PET-MAD-S 1.6 (machine-learned potential) run on HfSi4C5 [I-4] finished: E_form = -0.2 eV atom⁻¹
PBEsol run on cubic VO (remark: not the ground state; doubtful: the cell is unstable against strain in DFT) finished: stiffness matrix element C11 = 515.1 GPa, stiffness matrix element C12 = 154.6 GPa, stiffness matrix element C44 = -71.76 GPa
rev-vdW-DF2 run on Ge2Sc2Te5 [P-3m1], P-3m1 order with 14% unlike pairs finished: density = 5.630 g/cm3, mean NN distance = 2.845 Å, cell parameter a = 4.100 Å, length of lattice vector c = 35.39 Å
HSE06 run on Sr2ZrTiO6 [P4/mcc], +3% biaxial strain in the (001) plane finished: theoretical electronic band gap = 3.9 eV
PBEsol run on RuPdNi2Si4 [Pm] finished: E_form = -0.6 eV atom⁻¹
PET-MAD-S 1.6 (machine-learned potential) run on NbVSi2 [Pmmm] finished: E_form = -0.3 eV atom⁻¹
LDA run on Mg3HgF8 [Pmmm] finished: cell volume per atom = 12 Å³/atom
AM05 run on α-LiH2N finished: m_h* (harmonic average over directions) = 3.961 m₀
CHGNet 0.3.0+D3(BJ) (machine-learned potential) run on ScInAl4N6 [Cm], +1.5% biaxial strain in the (001) plane finished: cell volume per atom = 12 Å³/atom
CHGNet 0.3.0+D3(BJ) (machine-learned potential) run on MgAgAs-type ScAuSn (remark: without LO-TO splitting) finished: highest phonon wavenumber at q = 0 (without LO–TO splitting) = 128 cm-1
Tersoff (force field) run on wurtzite SiGe [P63mc], -4.5% uniaxial strain along [11-20], other dimensions held finished: min. optical phonon freq. at Γ (imag. as negative) = 127.0 cm-1
PBE+D3(BJ) run on HfSSe [P2/m], +1.5% biaxial strain in the (100) plane finished: min. optical phonon freq. at Γ (imag. as negative) = 56.49 cm-1
PET-OMat-S (machine-learned potential) run on Mn3Zn2Ga [P4/mmm] (remark: without LO-TO splitting) finished: highest phonon wavenumber at q = 0 (without LO–TO splitting) = 243 cm-1
PBE run on NiAs-type AlP [P63/mmc], +1% biaxial strain in the (0001) plane (remark: doubtful) finished: electronic DOS in a window of about ±0.2 eV centered on the Fermi energy = 0.148 states/eV per atom, energy difference ΔE with respect to the unstrained lattice = 2.112 meV atom⁻¹
PBEsol run on Zr3Mo2N5 [R-3m], at 6 GPa finished: relative volume change = -1.902 %
PBE run on Na3SbSe3 [P213] finished: cell parameter a = 9.082 Å, density = 3.791 g/cm3, mean NN distance = 2.805 Å; vs measured: a = 9.023 Å (single crystal, 123 K, single-crystal X-ray diffraction)